First-principles data

Compound	Space group	Case	Theory	Remark	Result	experiment
ScZn₂	P6̄2m	-	SevenNet-0 (machine-learned potential)	doubtful: it relaxed to a cell whose proportions differ from the given one's by over 8%	volume 17.4 Å³ per atom	-
GaSc4N5	I-4	-	HISS	-	computed band gap 4.49 eV	-
rock-salt zinc(II) oxide	Fm3̄m	applied [110]–[001] shear of +3.6%	LDA	-	energy relative to the unstrained cell 3.426 meV/atom; shear stress 3.281 GPa	-
In₃Ga₂Al₂As₇	I4̄m2	-	PET-MAD-S 1.6+D3(BJ) (machine-learned potential)	-	formation energy -0.44 eV per atom	-
Ni5Tl	Cmmm	-	GGA-PBEsol	-	net magnetic moment 0.22 μB per atom	-
Rb₂ThAu₂S₄	C2/m	-	MACE-MPA-0+D3(BJ) (machine-learned potential)	-	formation energy -1.17 eV per atom	-
RbSbTe₂	R3m	-	GGA-PBEsol	-	elastic constant C13 19.16 GPa; elastic constant C33 48.86 GPa; elastic constant C44 17.12 GPa; Poisson's ratio (Hill average) 0.276; longitudinal speed of sound in a polycrystal 3.023 km/s; transverse speed of sound in a polycrystal 1.681 km/s	-
Rb₂YGaBr₆	R3̄	-	LDA	-	formation energy -1.85 eV per atom	-
ZnHgSeTe	P3m1	-	GGA-PBEsol	without LO-TO splitting	highest zone-center phonon frequency 212 cm⁻¹	-
SrH₂PbO₂BrCl	Cm	-	PET-OMat-S (machine-learned potential)	-	volume 19.6 Å³ per atom	-
Sr₂CaMgO₄	Cmmm	-	r²SCAN	-	mean distance from Sr to its 6 nearest neighbours 2.463 Å	-
Fr₂PbCl₄	I4/mmm	-	PET-MAD-S 1.6 (machine-learned potential)	-	lowest optical phonon at the zone centre (negative if imaginary) 22.86 cm⁻¹	-
TiWPtAl₅	Pmm2	-	AM05	-	density of states within about 0.2 eV of the Fermi level 0.555 states/eV per atom	-
AgPdCuSn	I-4m2	-	MACE-MPA-0 (machine-learned potential)	-	elastic constant C44 36.88 GPa; Poisson's ratio (Hill average) 0.377; longitudinal speed of sound in a polycrystal 3.692 km/s; transverse speed of sound in a polycrystal 1.640 km/s; elastic Debye temperature 216.0 K	-
InAl₂Sb₃	Pmn2₁	-	PET-OMAD-S (machine-learned potential)	-	formation energy -0.10 eV per atom	-
CsScS₂	C2/c	-	GGA-PBEsol	-	volume 34.7 Å³ per atom	-
HfZrZnN	C2/m	-	PET-OMat-S (machine-learned potential)	-	bulk modulus 126 GPa	-
CaZr₂TeO₈	Cmmm	(001) plane strained biaxially by +1.5%	SevenNet-l3i5+D3(BJ) (machine-learned potential)	without LO-TO splitting	highest zone-center phonon frequency 748 cm⁻¹	-
Ru₂CoAl₃	P4/mmm	-	LDA	without LO-TO splitting	highest zone-center phonon frequency 398 cm⁻¹	-
La4Sc	R-3m	at 1.5 GPa	r2SCAN+SOC	-	density of states within about 0.2 eV of the Fermi level 1.468 states/eV per atom	-
PdAuCu	I4mm	-	r²SCAN	-	resistivity times mean free path, ρλ (in the basal plane) 10.14 10⁻¹⁶ Ω m²; resistivity times mean free path, ρλ (along c) 11.15 10⁻¹⁶ Ω m²	-
RuB	P-6m2	-	SG4	-	lowest optical phonon at the zone centre (negative if imaginary) 560.9 cm⁻¹	-
Na₅H₃F₂	C2/m	-	r²SCAN	-	computed smallest direct gap 5.382 eV	-
zinc-blende gallium(III) arsenide	-	-	r²SCAN	-	formation energy -0.46 eV per atom	formation enthalpy -17 kcal/mol, or -0.369 eV/atom (298 K)
NaNbO₂	P6₃/mmc	-	PET-MAD-S 1.6 (machine-learned potential)	-	mean lattice thermal conductivity at 300 K 25.58 W/(m K); lattice thermal conductivity across the c axis at 300 K 35.11 W/(m K); lattice thermal conductivity along the c axis at 300 K 6.541 W/(m K); mean lattice thermal conductivity at 300 K with a single isotope of each element 25.59 W/(m K)	-
TiMnIr8	P4/m	-	r²SCAN	-	net magnetic moment 0.34 μB per atom	-
Hf₂TiPt₉	P3̄m1	(0001) plane strained biaxially by -0.75%	PET-OMAD-S (machine-learned potential)	-	lowest optical phonon at the zone centre (negative if imaginary) 77.81 cm⁻¹	-
P₂Te₂S	R3̄m	-	r2SCAN+D3(BJ)	-	formation energy 0.12 eV per atom	-
Sc4AsSe3	Cmmm	+3% biaxial strain in the (001) plane	GGA-PBEsol	without LO-TO splitting	highest zone-center phonon frequency 261 cm⁻¹	-
CsLiI₂	P4/nmm	-	r2SCAN+D4	-	lowest optical phonon at the zone centre (negative if imaginary) 22.38 cm⁻¹; mean electronic relative permittivity 3.065; long-wavelength refractive index (mean over directions) 1.751; birefringence (extraordinary less ordinary index) -0.034	-
SiP (silicon monophosphide)	R3m	+1% [11̄00] uniaxial strain	M06-SX	-	computed smallest direct gap 2.730 eV	unstrained SiP (Cmc21): band gap 1.71 eV
RbNa₂BN₂	I4/mmm	-	DD-r2SCANH	-	computed smallest direct gap 5.074 eV	-